| Formula | Space group | Case | Functional | Result | experimental value |
|---|---|---|---|---|---|
| Al3Fe2Mn | P4/mmm | - | r²SCAN+SOC | magnetic moment 0.5 μB per atom | - |
| As2S5 | Fdd2 | - | GGA-PBEsol | bulk modulus 8 GPa | - |
| GeZr2S3Se3 | P3m1 | +1.5% (10-10) biaxial strain | r²SCAN+rVV10 | volume 24 Å³ per atom | - |
| Al4SrS7 | C2/c | - | r²SCAN | shortest distance from Sr to its first shell of neighbours 2.943 Å; longest distance from Sr to its first shell of neighbours 3.384 Å | - |
| MgTe | R-3m | uniaxially strained by -1% along [11-20] | CAM-B3LYP | calculated smallest direct gap 5.590 eV | unstrained MgTe (F-43m): band gap 3.5 eV (quoted in the Experimental column of Table 1) |
| Pt2Nb5Ta3 | Amm2 | - | r²SCAN+SOC | volume 17 Å³ per atom | - |
| rutile VO2 | - | uniaxially strained by +1% along [110] | GGA-PBEsol | volume 10 Å³ per atom | unstrained VO2 (P42/mnm): volume 9.77 Å³/atom (diffraction) |
| MnCuYGe2 | I-4m2 | - | MACE-MPA-0 (machine-learned potential) | elastic constant C44 54.17 GPa; Poisson's ratio (Hill average) 0.268; longitudinal speed of sound in a polycrystal 4.814 km/s; transverse speed of sound in a polycrystal 2.709 km/s; elastic Debye temperature 345.6 K | - |